DFT results

compound, symmetry, case, theory, remark, result, experiment
C1 F2 Ta2, "P-3m1, No. 164", -, r2SCAN, -, volumetric mass density 10.84 g/cm3; cohesive energy of the solid 6.79 eV/atom; DOS at EF 0.22 per eV per atom, -
Hf3 O1, "R-3c, No. 167", -, r2SCAN, -, bulk modulus K 158 GPa, -
In1 O9 V3, "C2/c, No. 15", -, r²SCAN+U, -, magnetic moment per atom 0.00 Bohr magnetons per atom, -
Ba6 Nb4 O18 Zr1, "R-3m, No. 166", -, HSE06, -, calculated direct band gap 4.47 eV; calculated electronic band gap Eg with SOC included 4.45 eV; volumetric mass density 6.28 g/cm3; E_compound − E_competing phases -4 meV atom⁻¹, -
Tm4Zr3O12, P-1, -, r²SCAN+rVV10, -, bulk modulus K 182 GPa, -
Sc1 Sn1 Zr1, "P4/nmm, No. 129", -, r2SCAN, -, average volume per atom 23.0 Å³ per atom, -
I1 O5 Sm1, "C2/c, No. 15", F-on-O substitution (F_{O}), the study of a defect in HSE06 (with r²SCAN's lattice and size correction), 4f levels left out, HSE06 defect acceptor level above the VBM 1.87 eV; HSE06 energy separation between the deepest defect level and the nearest band edge 1.29 eV; EC − ED of the dopant (HSE06) 1.29 eV, -
Os1 Ta3 W2, "Cmmm, No. 65", (0 1 0) surface plane, the study of adsorption in HSE06 (starting from r²SCAN's structures), -, HSE06 adsorption energy of O -2.153 eV, -
Ho2NiSi3, P6/mmm, -, r2SCAN, 4f moments left out, magnetic moment per atom 0.00 Bohr magnetons per atom, -
Co1 Ga2 Mg1, "Cmcm, No. 63", "(0 1 0) surface plane, no spin", r2SCAN, -, work function Φ 3.24 eV, -
Li3MgAg6, P4mm, (110) surface, r2SCAN, -, work function Φ 3.78 eV, -
CaBiO2Cl, P21/m, -, r2SCAN, -, r2SCAN electronic dielectric constant 3.79, -
Hf1 Sb1 Zr1, "Pnma, No. 62", (2 1 0) surface plane, the study of adsorption in HSE06+D4 (starting from r²SCAN's structures), -, energy change on hydrogen adsorption using the HSE06 hybrid functional with Grimme's D4 dispersion -1.53 eV, -
Au3 K1 Sn3, "Pmmn, No. 59", (0 1 2) surface plane, r2SCAN, -, work function Φ 4.00 eV, -
O24 Pb8 Ti3 Zr5, "Pm, No. 6", Tl-on-Pb substitution (Tl_{Pb}), "the study of a defect (r²SCAN, along one configuration coordinate)", -, full width at half height of the defect luminescence band at 300 K 0.61 eV; Huang-Rhys factor of the defect 23.7, -
Ba1 Ge1 Mo1 O6, "Fddd, No. 70", (0 1 1) surface plane, r2SCAN, -, surface energy 0.44 J m⁻², -
Hf2 Ir3 Sc1, "P4/mmm, No. 123", -, r2SCAN, -, elastic shear modulus 77 GPa; elastic modulus 203 GPa, -
Ag2 In2 S6 Si1, "Cc, No. 9", -, r²SCAN+rVV10, -, volumetric mass density 4.46 g/cm3; E_compound − E_competing phases -15 meV atom⁻¹; cohesive energy of the solid 3.79 eV/atom, "density 4.443 g/cm³ (monoclinic, calculated from X-ray cell)"
LaNiSi2, Cmcm, (131) surface, r2SCAN, -, meta-GGA (r2SCAN) adsorption energy for *O -1.98 eV; meta-GGA (r2SCAN) adsorption energy for *C 1.67 eV; E_ads(C) − E_ads(O) (r2SCAN) 3.65 eV, -
TiS, P63/mmc, (21-30) surface, PBEsol, -, work function Φ 3.87 eV, -
Ag2 Hg1 Se4 Si1, "I-42m, No. 121", -, DD-RSH-CAM with spin-orbit coupling, -, "calculated bandgap difference (lowest direct − fundamental, DD-RSH-CAM) 0.02 eV", -
Bi2 Mg1 S4, "Fd-3m, No. 227", -, r²SCAN+rVV10, -, volumetric mass density 5.24 g/cm3; E_compound − E_competing phases 63 meV atom⁻¹; cohesive energy of the solid 3.49 eV/atom, -
spinel germanium nitride, -, -, r2SCAN, -, magnetic moment per atom 0.00 Bohr magnetons per atom, -
B1 neodymium monotelluride, -, -, r2SCAN, -, E_f -1.67 eV/atom, formation enthalpy -72 kcal/mol (298 K)
Al5 Ge5 V2, "Cmcm, No. 63", (0 2 1) surface plane, PBEsol, -, surface energy 1.09 J m⁻², -
Cd6 In1 Li12, "R-3, No. 148", (0001) surface plane, RPBE, -, "RPBE adsorption energy of H -0.35 eV; OH adsorption energy using the revised PBE functional of Hammer, Hansen and Nørskov -1.91 eV; ΔE(*H) − ΔE(*OH) (GGA-RPBE) 1.55 eV", -
Al2 Au2 Sn1, "P63/mmc, No. 194", -, r2SCAN, -, E_f -0.33 eV/atom, -
antimony triazide, "P-1, No. 2", -, DD-r²SCANH with spin-orbit coupling, -, calculated bandgap energy 4.16 eV, -
GaTi3N2, P63/mmc, "(10-10) surface, slab: large", "BEEF-vdW, on RPBE's structures", -, E_ads(H) from BEEF-vdW -0.40 eV, -
alpha-Al4SiC4, -, -, r2SCAN, -, average volume per atom 11.2 Å³ per atom, "volume 11.20 Å³/atom (298 K, diffraction)"
Mn1 Na1 Nd3 O12 Ti3, "P1, No. 1", (1 0 0) surface plane, r2SCAN, -, surface energy 1.26 J m⁻², -
CuInSnSe4, I-4, elements: metals, r²SCANh, -, energy cost of the most favourable interchange of two atoms of different species 0.29 eV, -